## SiAs in P6_3/mmc, hexagonal
HSE results
theoretical VBM–CBM gap: 1.28 eV
experiment: SiAs (C2/m): band gap = 1.45 eV (powder, diffuse reflectance)